formula, symmetry, case, functional, remark, computed band gap [eV], expt.
BaYFe2O5, Pmma, -, hybrid DFT (HSE06), -, 2.00, -
Hf3SiN2, P63/mmc, -, hybrid DFT (HSE06), -, 0.00, -
Mg16W7MoO40, Fmm2, -, r2SCANh, -, 3.39, -
SmBiTe3, R3m, -, hybrid DFT (HSE06), 4f levels left out, 1.42, -
BaLaCuS3, Cmcm, -, DD-r2SCANH with spin-orbit coupling, -, 2.65, -
Ba2InTaO6, Fm-3m, -, an optimally tuned hybrid with spin-orbit coupling, -, 6.45, -
Be2Pb2AsP3, C2, start: r²SCAN, GW (G₀W₀@r2SCAN), -, 0.62, -
TiNb4C4, I4/m, -, DFT (PBEsol), -, 0.00, -
TiGe2O6, P4_2/mnm, -, hybrid DFT (HSE06), -, 3.28, -
In3AsS3, Cm, -, hybrid DFT (HSE06), -, 1.18, -
Ga2SiSe, I-42d, start: r²SCAN, GW (G₀W₀@r2SCAN), -, 1.98, -
GdAg2Au, Pmmn, -, DFT (r2SCAN), -, 0.00, -
In4AsP3, Amm2, -, DD-r2SCANH with spin-orbit coupling, -, 1.17, -
Ag2SnSe3, Cc, -, hybrid DFT (HSE06), -, 0.71, "Ag2SnSe3 (phase not stated): band gap = 0.81 eV (293 K, photoelectric measurements)"
Rh3Pt, I4/mmm, -, DFT (r2SCAN), -, 0.00, -
BiAlTe, Pnma, start: r²SCAN, GW (G₀W₀@r2SCAN), -, 1.68, -
PbLaO, P4/nmm, -, DFT (r2SCAN), -, 0.00, -
Mn2FeGe5, P-4n2, -, DFT (r2SCAN), -, 0.00, -
wurtzite-derived Zn2PN3, -, -, r2SCAN+rVV10, -, 3.14, "band gap = 4.2 eV (powder, N K-edge X-ray emission and absorption spectroscopy)"
Y2Si3O3N4, P2_1, -, r2SCAN+rVV10, -, 3.73, -
AgBS2, I-42d, -, G0W0 with spin-orbit coupling, -, 3.16, -
orthorhombic La2Ti2O7, Cmc2_1, -, DD-r2SCANH with spin-orbit coupling, -, 5.00, La2Ti2O7 (P21): optical gap = 4.0 eV
Al7C3N3, P63mc, -, DFT (r2SCAN), -, 0.77, -
Na2GeO3, Cmc2_1, start: r²SCAN, GW (G₀W₀@r2SCAN), -, 6.33, -